Computed values

Formula	Symmetry	Case	measured	Functional	Remark	Result
FeCu₃	P4/mmm	-	-	PBEsol	-	calculated band-gap energy 0.0 eV
VMo3C2	Pc	-	-	PET-OMAD-S (machine-learned potential)	-	modulus of rigidity (Hill average) 135.9 GPa; isotropic Young's modulus in the Voigt–Reuss–Hill (VRH) scheme 349.2 GPa; Poisson's ratio (Voigt–Reuss–Hill average) 0.285; longitudinal wave velocity of the polycrystalline aggregate 7.286 km/s; transverse wave speed c_T in a polycrystalline solid 3.998 km/s; Debye temperature from elastic wave velocities 582.7 K
AuZn2Ga2	Ccc2	-1.5% biaxial strain in the (010) plane, other dimensions held	-	PBE	doubtful: the k-mesh, or the interpolation on it, may be too coarse	DOS within ~0.2 eV of E_F 0.293 states/eV per atom
Al₂BN₃	P6₃mc	-	-	r2SCAN	-	hole effective mass (harmonic mean over directions) 0.834 m_0
PdNiGe₂	Pmn2₁	+1% uniaxial strain along [100], other dimensions held	-	PBEsol	-	mean nearest-neighbour distance 2.413 Å; min. Ge–1NN distance 2.405 Å; d_max from Ge to its first coordination shell 2.901 Å
Li₂SrGeS₄	I4̄2m	+1.6% biaxial strain in the (001) plane, other dimensions held	unstrained Li2SrGeS4 (tetragonal, I-42m): band gap = 3.75 eV	PBE	-	calculated minimum direct band gap 2.107 eV
RhCo₃	Cmmm	-	-	MACE-MPA-0 (machine-learned potential)	without LO-TO splitting	top zone-centre optical mode 235 1/cm
Dy4FeCd	F-43m	-	-	PBE	-	formation energy per atom -0.1 eV per atom
CdZnSe₂	R3m	on the lattice of CdZnS2	-	PBEsol	-	lowest q = 0 optical phonon frequency ν_opt (minus sign if imaginary) 13.20 1/cm
LaB₆	Pm3̄m	on the lattice of SrB6	-	PBEsol	-	mean nearest-neighbour distance 1.870 Å; average of the 24 shortest interatomic distances from the La site 3.068 Å
ReMoO₆	-	nanosheet	-	LDA	-	mean nearest-neighbour distance 1.794 Å; thickness between the outermost atoms 6.180 Å; unit-cell parameter a 3.723 Å; cell length b 3.736 Å; average of the 5 shortest interatomic distances from the Re site 1.851 Å
Mg₆CoNi₂	P2	-	-	PBEsol	-	magnetic moment 0.1 Bohr magnetons per atom
Cs₃NbAl₂Si₃	P6̄2m	-	-	PBE	-	atomic volume 34 Å³ per atom
Ge₂SSe	P2₁/m	-1.6% uniaxial strain along [100]	unstrained Ge2SSe (alloy, Pnma): smallest direct gap = 1.38 eV (polarised absorption and photoreflectance)	HSE06@PBE	-	calculated minimum direct band gap 1.485 eV
wolframite-type ScTaO4	P2/c	-	-	PBEsol	-	average of the 8 shortest interatomic distances from the Sc site 2.381 Å
Ag3Cu3In2	Pmm2	-	-	PBE+SOC	doubtful: it includes the strain energy of another functional's geometry	formation energy per atom 0.1 eV per atom
AuInSe2	P3m1	-	-	MACE-MPA-0 (machine-learned potential)	-	formation energy per atom -0.3 eV per atom
Ta2NbCN2	Pm	+2.25% uniaxial strain along [010], other dimensions held	-	PBEsol	-	calculated band-gap energy 0.0 eV
HfZrS4	R-3m	at 6 GPa	-	PBEsol	-	DOS within ~0.2 eV of E_F 0.251 states/eV per atom
HfSn₃S₈	-	nanosheet	-	HSE06@PBE	-	calculated band-gap energy 1.7 eV
Ge5SiP6	-	sheet, +1.2% biaxial strain in its plane	-	PBEsol	-	mean nearest-neighbour distance 2.336 Å; thickness between the outermost atoms 4.824 Å; min. P–1NN distance 2.260 Å; d_max from P to its first coordination shell 2.386 Å
HfNbS₄	-	nanosheet, on the lattice of HfNbSe4	-	MS2	-	DOS within ~0.2 eV of E_F 0.478 states/eV per atom
SnCdSSe	R3m	-	-	PET-OMAD-S (machine-learned potential)	-	lowest q = 0 optical phonon frequency ν_opt (minus sign if imaginary) 74.34 1/cm
cubic SrTiO₃	Pm3̄m	+2% uniaxial strain along [110]	SrTiO3 (Pm-3m): electron mass = 1.8 mₑ (roughly, a density-of-states mass, at light doping, below 9 K, from the electronic specific heat, on Nb-doped single crystals)	PBEsol	-	electron band mass 0.54 m_0